Compound & Space group & System & measured & Functional & Remark & Static dielectric constant ε$_{0}$ \\
\hline
trigonal H$_{2}$AsPZrO$_{6}$ & P3, No. 143 & - & - & LDA & - & 9.2 \\
CaTlSbCl6 & P312 & - & - & PBEsol & - & 12.7 \\
Cd2Be2S3Se & Amm2 & at 5 GPa & - & PBEsol & - & 9.1 \\
monoclinic Ag2Al2STeSe2 & C2, monoclinic & ε_biax = -1% in the (001) plane & - & PBEsol & doubtful & 9.8 \\
K2CaCl4 & C2/m & - & - & r2SCAN & - & 6.2 \\
monoclinic SrLi$_{2}$GeS$_{2}$Se$_{2}$ & C2, No. 5 & +2% biaxial strain in the (001) plane, other dimensions held & - & PBEsol & - & 11.2 \\
rhombohedral Al$_{2}$GaAs$_{3}$ & R3, No. 146 & - & - & r²SCAN+D3(BJ) & - & 10.9 \\
RbKO & R-3m & - & - & PBEsol & - & 9.3 \\
orthorhombic Ca$_{2}$MgCdO$_{4}$ & Cmmm, No. 65 & - & - & r²SCAN+D3(BJ)-ATM & - & 17.9 \\
Cs2ZnGeTe4 & I-42m & - & - & PBEsol & doubtful & 10.6 \\
Na7SbO6 & R3 & - & - & PBEsol & - & 9.3 \\
Cs2CdS2 & Ibam & -1.6% biaxial strain in the (010) plane & - & r2SCAN & - & 8.4 \\
rhombohedral Cs$_{4}$ZnP$_{2}$ & R$\bar{3}$m, No. 166 & -1.6% biaxial strain in the (0001) plane & - & PBEsol & - & 9.3 \\
rhombohedral Cs$_{4}$BeSb$_{2}$ & R$\bar{3}$m, No. 166 & on the lattice of Cs4BeAs2 & - & PBEsol & - & 8.0 \\
ordered K0.5Rb1.5BrClF2 & Amm2 & - & - & r2SCAN & - & 7.8 \\
trigonal HfSn$_{2}$O$_{6}$ & P$\bar{3}$1m, No. 162 & - & - & LDA & - & 15.5 \\
Mg3PBr3 & Pm & on the lattice of Mg3PCl3 & - & r2SCAN & - & 6.0 \\
cubic perovskite strontium metasilicate & - & - & SrSiO3 (C2/c): static permittivity 7 (approximate value) & r²SCAN+D4 & - & 19.6 \\
hexagonal KHBr$_{2}$ & P6$_{3}$/mmc, No. 194 & - & - & r2SCAN & - & 8.1 \\
rhombohedral NaBi$_{2}$TaO$_{6}$ & R3, No. 146 & -1.5% biaxial strain in the (10-10) plane & - & r2SCAN & - & 30.0 \\
triclinic In$_{2}$Al$_{3}$GaP$_{6}$ & P1, No. 1 & - & - & PBEsol & - & 12.0 \\
Mg4TaNbN6 & Cm & +0.8% biaxial strain in the (100) plane & - & r2SCAN & - & 9.9 \\
orthorhombic yttrium vanadate & Cmcm, No. 63 & - & YVO4 (I41/amd): static permittivity 11.03 (polycrystal, microwave TE01δ resonator) & PBEsol & - & 13.2 \\
Sr2In2O2Te3 & C2/m & - & - & PBEsol & doubtful & 32.2 \\
CaBi2ZrO6 & R3 & - & - & r²SCAN+D3(BJ) & - & 35.9 \\
alpha-elemental boron & R$\bar{3}$m, No. 166 & +2.25% uniaxial strain along [11-20] & unstrained B (phase not stated): static permittivity 12 (at radio frequencies, approximate) & PBEsol & - & 9.7 \\
rhombohedral Cd$_{2}$YBiO$_{6}$ & R3, No. 146 & - & - & r2SCAN & - & 15.7 \\
rhombohedral Ag$_{3}$TaSSe$_{3}$ & R3m, No. 160 & - & - & r2SCAN & - & 5.2 \\
hexagonal RbY$_{2}$AgS$_{4}$ & P$\bar{6}$m2, No. 187 & - & - & PBEsol & - & 20.1 \\
orthorhombic PbCd$_{2}$S$_{3}$ & Imm2, No. 44 & +1.5% uniaxial strain along [001] & - & r2SCAN & - & 10.8 \\
orthorhombic Fr$_{2}$Rb$_{6}$TeSe$_{3}$ & Fmm2, No. 42 & - & - & r2SCAN & - & 6.2 \\
rock-salt burnt lime & - & +5.4% shear strain between [110] and [001] & unstrained CaO (NaCl type, Fm-3m): static permittivity 11.8 & PBEsol & - & 15.9 \\